First-principles data

formula & space group & case & experiment & theory & result \\
\hline
orthorhombic beryllium zirconium titanium telluride Be₂ZrTiTe₂ & Amm2 & - & - & r2SCAN+rVV10 & cell volume per atom 19.5 Å³/atom \\
trigonal Al₂Si₇C₇N₂ (11-20) & P3m1 & against: TiO2 & - & HSE06, as a correction to r2SCAN+rVV10 & ionisation energy calculated with HSE06 5.47 eV; HSE06 electron affinity 4.36 eV \\
orthorhombic GaAsO₄ & C222₁ & point defect Heᵢ & - & r2SCAN & binding energy of a single interstitial He atom -0.29 eV; relaxation volume of one He interstitial 13.9 Å3; change in total magnetic moment of the cell on adding one He atom 0.00 μ_B \\
cubic cesium indium aluminum fluoride Cs₂InAlF₆ & Fm-3m & - & - & r2SCAN+rVV10 & crystal density 4.85 g/cm³; formation energy with respect to competing phases 35 meV atom⁻¹; cohesive energy 4.53 eV per atom \\
monoclinic SrYMgTaO₆ & P2₁ & - & - & HSE06 & calculated band gap 6.00 eV \\
monoclinic AgMg₃Pd(PO₄)₃ & C2/c & - & - & r2SCAN+rVV10 & E_f -2.41 eV per atom \\
TiTa2N3 & P63/mmc & - & - & r2SCAN & bulk elastic modulus 329 GPa \\
monoclinic sodium yttrium bromide Na₃YBr₆ & P2₁/c & - & - & r2SCAN & bulk elastic modulus 19 GPa \\
monoclinic magnesium aluminum tin nitride MgAl₂SnN₄ & Pc & - & - & HSE06 & calculated band gap 3.52 eV \\
hexagonal molybdenum nitride MoN & P6₃/mmc & - & MoN (P63mc): volume = 10.01 Å³/atom (diffraction) & r2SCAN & cell volume per atom 10.0 Å³/atom \\
monoclinic titanium vanadium oxide TiVO₄ & C2/m & - & - & r2SCAN & E_f -2.97 eV per atom \\
monoclinic lithium vanadium oxide Li₂V₄O₁₁ & C2/m & - & - & r2SCAN+U+rVV10 & E_f -2.31 eV per atom \\
ScHfAl & Cmmm & no spin & - & r2SCAN & crystal density 6.76 g/cm³; cohesive energy 4.92 eV per atom; total density of states (TDOS) at EF 1.084 per eV per atom \\
monoclinic GaP₆N₁₁ & Cm & - & - & DD-r2SCANH with spin-orbit coupling & minimum direct energy gap less the fundamental gap with the dielectric-dependent hybrid DD-r²SCANH 0.00 eV \\
tetragonal cobalt sulfide CoS₂ & P4₂/nmc & - & CoS2 (pyrite, Pa-3): saturation moment per atom = 0.293 μB & r2SCAN+rVV10 & net magnetic moment μ 0.00 Bohr magnetons per atom \\
hexagonal lanthanum zinc aluminum sulfide La₃ZnAlS₇ & P6₃ & - & - & r2SCAN+rVV10 & E_f -2.03 eV per atom \\
SnSb2I2 & P-3m1 & - & - & r2SCAN+rVV10 & crystal density 5.38 g/cm³; formation energy with respect to competing phases 57 meV atom⁻¹; cohesive energy 2.65 eV per atom \\
cubic Fe₁₂Rh₁₆Ga₃ intermetallic & Fm-3m & - & - & r2SCAN & crystal density 9.90 g/cm³; formation energy with respect to competing phases 38 meV atom⁻¹; cohesive energy 5.20 eV per atom; total density of states (TDOS) at EF 0.42 per eV per atom \\
monoclinic Pt₂Zn intermetallic & P2/m & (11-5)-oriented surface & - & r2SCAN & electron work function 5.22 eV \\
orthorhombic CaPd₄Al intermetallic & Cmmm & point defect Bᵢ & - & r2SCAN & binding energy of a single interstitial B atom -0.37 eV; relaxation volume of one B interstitial 13.0 Å3; change in total magnetic moment of the cell on adding one B atom 0.00 μ_B \\
tetragonal Mn₂Al intermetallic & I4/mmm & - & - & r2SCAN & largest atom-resolved magnetic moment 3.12 μ_B; volume magnetization μ0M 0.00 T; absolute value of the spin polarization at EF 0.00 %; lowest energy among non-FM spin configurations, referenced to FM -41 meV per magnetic atom \\
hexagonal Zr₅CSb₃ & P6₃/mcm & - & - & r2SCAN & G 67 GPa; E-modulus 171 GPa \\
orthorhombic tantalum copper boride Ta₁₅CuB₁₆ & Pmm2 & spin-paired calculation & - & r2SCAN & E_f -0.77 eV per atom \\
orthorhombic Y₂Ir intermetallic & Pnnm & - & - & r2SCAN & G 15 GPa; E-modulus 43 GPa \\
trigonal titanium gold nitride Ti₃Au₄N₂ & P-3m1 & - & - & PBEsol & calculated band gap 0.00 eV \\
tetragonal VW₁₁Pb intermetallic & I4/mmm & - & - & r2SCAN & E_f 0.07 eV per atom \\
Na3OF & Pnma & - & - & GW (G₀W₀@r2SCAN) & calculated band gap 4.71 eV \\
LuMg2 & P4/nmm & - & - & r2SCAN & crystal density 5.00 g/cm³; formation energy with respect to competing phases 17 meV atom⁻¹; cohesive energy 2.62 eV per atom; total density of states (TDOS) at EF 0.46 per eV per atom \\
Hf5Si4 & Pnma & - & - & r2SCAN & cell volume per atom 17.7 Å³/atom \\
rhombohedral potassium indium sulfide KInS₂ & R-3m & - & KInS2 (C2/c): volume = 27.91 Å³/atom (diffraction) & r2SCAN & cell volume per atom 24.0 Å³/atom \\
rhombohedral Co₂Ga₂GeAs (0001) & R3m & spin-paired calculation & - & r2SCAN & surface energy σ 0.73 J m-2 \\
orthorhombic magnesium zinc oxide MgZnO₂ & Pmc2₁ & - & - & r2SCAN & bulk elastic modulus 137 GPa \\